Simulation summary

[r2SCAN+D3(BJ)] Sr2InO3H in I4mm: hole effective mass (harmonic mean over directions) = 0.714 m₀
[HSE06] MgZn2O3 in P3m1, no. 156, biaxial ε∥ = +3%, (0001) plane: computed Eg^dir = 2.887 eV; vs experiment: MgZn2O3 (alloy, P63mc): band gap 3.99 eV (film, optical transmission)
[PET-MAD-S 1.6 (machine-learned potential)] Cs3RbCu2P2 in Pm, no. 6: volume = 31.8 Å³/atom
[HSE06+BSE] LuAlWO6 in P312, no. 149, constrained to the LaAlWO6 lattice (remark: doubtful): binding energy of the lowest zero-momentum exciton = 1.042 eV, optical gap (lowest bright exciton) = 3.766 eV, refractive index at λ = 589 nm from the Bethe–Salpeter equation = 2.218
[r2SCAN] ordered Sc0.5Al0.5N in R-3m, no. 166, +2.25% [1-100]/[11-20] shear strain: ⟨dNN⟩ = 2.098 Å, d_min(Al–first shell) = 2.065 Å, longest Al–neighbour distance in the first coordination sphere = 2.108 Å
[HSE06] InGeCrF6 in P3, no. 143, +1.5% strain along [11-20], no Poisson relaxation: maximum spin magnetic moment on a single atom = 2.578 μ_B
[r2SCAN+D4+SOC] B5P3AsSb in R3m, no. 160 (remark: doubtful: the gap is so narrow that the bands may be inverted): hole effective mass (harmonic mean over directions) = 0.336 m₀
[HSE06] ordered Si0.5Sn0.5 in P-6m2, no. 187, biaxial ε∥ = +0.8%, (0001) plane: computed Eg^dir = 0.574 eV, strain energy per atom = 1.696 meV/atom, avg. in-plane stress (+ = tension) = 1.245 GPa
[rVV10] TlHS in P-1, no. 2: volume = 23.9 Å³/atom
[LDA (VWN)] Ti5Co in P4/mmm, no. 123: magnetic moment per atom = 0.00 μB/atom
[PET-OMat-S (machine-learned potential)] Hg4SSe2Te in P-4m2, no. 115, constrained to the Cd4SSe2Te lattice (remark: without LO-TO splitting): highest phonon wavenumber at q = 0 (without LO–TO splitting) = 211 cm^-1
[LDA] Zr3PbO8 in P-43m, no. 215: E_f = -3.15 eV atom⁻¹
[PET-OMAD-S+D3(BJ) (machine-learned potential)] BaSr2CaTe4 in P2/m, no. 10: E_f = -1.72 eV atom⁻¹
[PBEsol+DMFT] RuPt3 in P4/mmm: largest lasting magnetic moment of any d shell in the paramagnetic regime = 0.268 μ_B, max. d-shell μ_inst = 1.603 μ_B, quasiparticle mass enhancement 1/Z = 1.109
[SevenNet-l3i5 (machine-learned potential)] Ni5AlAs in P4/mmm, no. 123: elastic tensor component C44 = 80.03 GPa, Poisson's ratio (Voigt–Reuss–Hill average) = 0.360, polycrystalline longitudinal sound velocity = 5.794 km/s, polycrystalline transverse sound velocity = 2.706 km/s, Debye temperature ΘD from the average sound velocity = 392.8 K
[PET-OMAD-S (machine-learned potential)] Y2CuAu in Fm-3m, no. 225: volume = 21.3 Å³/atom
[r2SCAN] Ti2CuAl8 in P4/mmm, no. 123: computed VBM–CBM gap = 0.00 eV
[r2SCAN] Ni6AgSb in P-6m2, no. 187, constrained to the Ni6InSb lattice: computed VBM–CBM gap = 0.00 eV
[PBEsol] Cu2NiO2 in R-3m, no. 166 (remark: without LO-TO splitting): highest phonon wavenumber at q = 0 (without LO–TO splitting) = 420 cm^-1
[WC] Zn4Cu in I4/mmm, on the lattice of Pt4Cu: computed VBM–CBM gap = 0.00 eV
[LAK] WTa2Mo6 in P-31m: volume = 16.8 Å³/atom
[r2SCAN+D3(BJ)-ATM] Sr2AuBiO6 in C2/m, no. 12, +1.6% (010) biaxial strain, out-of-plane dimension fixed: average ε∞ = 4.983, long-wavelength index of refraction (isotropic average) = 2.232
[PBEsol] Ga2TaNbO8 in Cm, no. 8: E_f = -2.45 eV atom⁻¹
[HSE06] Ba2AgCuS4 in C2/m, no. 12, constrained to the Sr2AgCuS4 lattice (remark: without LO-TO splitting): highest phonon wavenumber at q = 0 (without LO–TO splitting) = 362 cm^-1
[PBEsol] CuScSe2 in P4/mmm: B0 = 90 GPa
[CHGNet 0.3.0 (machine-learned potential)] ordered Ga0.5Al0.5N in R3m, no. 160: volume = 11.2 Å³/atom
[LDA] In2SrF4 in I4/mmm, no. 139: B0 = 40 GPa
[MS0] KAuI2 in P63/mmc (remark: doubtful): hole effective mass (harmonic mean over directions) = 1.506 m₀
[PET-OMat-S (machine-learned potential)] Ce3Tl3Se2STe3 in Cm, no. 8: volume = 34.4 Å³/atom
[r2SCAN] HfPbGe2O8 in Cmmm, no. 65, constrained to the HfSnGe2O8 lattice: computed Eg^dir = 1.832 eV
[MS1] Sr4Au2AsP in P2/m, no. 10: computed VBM–CBM gap = 0.46 eV
[r2SCAN] Na2LiInBr4Cl2 in P1, no. 1: static relative permittivity = 6.7